Computed values

Within HSE, ZrCe3O8 (C2/m, no. 12) (20 GPa) is found to have a computed band gap of 4.0 eV.
InCdS2Cl (P2/m, no. 10) was studied in HSE06@PBE, where its computed band gap equals 1.5 eV.
GaAlN2 (R3m) was studied in PW91, where its computed band gap equals 2.5 eV.
In2Sc5N7 (Immm, no. 71) (Immm-ordered, unlike-pair fraction 48%) was studied in GGA-PBE, where its computed band gap equals 0.9 eV.
Within PBE+D3, SnMg4SiO8 (F-43m, no. 216) is found to have a computed band gap of 3.0 eV.
Sn4Ag3Au (P2/m, no. 10) was studied in r2SCAN+rVV10, where its computed band gap equals 0.0 eV.
Within PBEsol0, NaBr2F (P4/mmm, no. 123) (1 GPa) is found to have a computed band gap of 2.1 eV.
AlMoN2 (P-3m1) was studied in DFT-LDA, where its computed band gap equals 0.0 eV.
Experiment gives Cd (P63/mmc) a band gap of 0 eV (a metal, no gap). Within PBE+D3(BJ), hcp elemental cadmium (P6_3/mmc, no. 194) is found to have a computed band gap of 0.0 eV.
In the lab, unstrained ScPO4 (I41/amd) shows an optical gap of 7.5 eV (powder, exciton peak in VUV luminescence excitation spectrum). Within HSE, zircon-type scandium(III) phosphate (+1.5% [110] uniaxial strain) is found to have a computed band gap of 6.8 eV.
Within GGA-PBEsol, Al4Ba (I4/mmm, no. 139) (under uniaxial strain of +1.5% in the [001] direction, other dimensions fixed) is found to have a computed band gap of 0.0 eV.
Mg2HgSeTe2 (P3m1, no. 156) ((0001)-plane biaxial strain: +2.4%, cell clamped out of plane) was studied in PW91, where its computed band gap equals 0.4 eV.
Hf2TiS6 (P-3m1) was studied in DFT-LDA, where its computed band gap equals 0.4 eV.
GaInY2O6 (P-6m2, no. 187) was studied in HSE06@PBE, where its computed band gap equals 3.9 eV.
NaFeO2 (C2/m) was studied in HSE, where its computed band gap equals 2.8 eV.
Within GGA-PBE, half-Heusler SnPtTi (ε_biax = -1.5% in the (001) plane) is found to have a computed band gap of 0.7 eV.